Benchmark for W3CoB3 (Cmcm)

### Volume
| source | value | notes |
|---|---|---|
| revTPSS | 10.11 Å³/atom | calculated |
| PBE | 10.38 Å³/atom | calculated |
| r2SCAN | 10.21 Å³/atom | calculated |
| experiment | 10.24 Å³/atom | diffraction |